According to PBE+D3, NaGaSeTe (space group P63mc) (on the lattice of InGaSeTe) has a theoretical band gap of 0.00 eV.
At the PBE0@PBE level, AgInSTe (space group #5) (C2 atomic arrangement) (remark: doubtful: the gap is so narrow that the bands may be crossed or inverted) shows a theoretical band gap of 0.10 eV.
According to PBEsol+D3, InTe (space group #12) has a theoretical band gap of 0.00 eV. Experiment gives InTe (I4/mcm) a band gap of 0.22 eV (polycrystal, optical absorption).
At the B3LYP level, alpha-N$_4$Si$_3$ (space group #159) shows a theoretical band gap of 6.67 eV. Measurements on it find an optical gap of 5.6 eV (powder, diffuse reflectance edge).
According to PBEsol, ScAuGe (space group P63mc) (+3% biaxial strain in the (11-20) plane) has a theoretical band gap of 0.00 eV.
According to WC, rock-salt CdS (space group Fm-3m) (remark: doubtful: the gap is so narrow that the bands may be crossed or inverted) has a theoretical band gap of 0.11 eV. Experimentally, CdS (wurtzite, P63mc) has a band gap of 2.58 eV (exciton reflectance).
According to LDA, a two-dimensional crystal of BiSb$_3$Se$_6$ (remark: doubtful: the cells may differ in a second way, such as a distortion that only some of them made, so their differences needn't come from the stated change) has a theoretical band gap of 1.12 eV.
According to rev-vdW-DF2, Bi$_2$Ge$_2$SeTe$_4$ (space group #8) (+3% biaxial strain parallel to (001), zero out-of-plane strain) (remark: doubtful: the k-points may have missed a band edge, or a crossing of bands) has a theoretical band gap of 0.26 eV.
At the HSE06+D3(BJ) level, LaYTa2S8 (space group Cm) shows a theoretical band gap of 0.98 eV.
At the PW91 level, Cd$_4$GeO$_8$Si (space group #156) shows a theoretical band gap of 1.08 eV.
At the r²SCAN level, Mg$_3$O$_8$Zn$_5$ (space group #6) shows a theoretical band gap of 2.09 eV.
According to PBE+U, CeO$_3$Sr (space group #156) (-4.5% biaxial strain parallel to (0001), zero out-of-plane strain) has a theoretical band gap of 2.41 eV.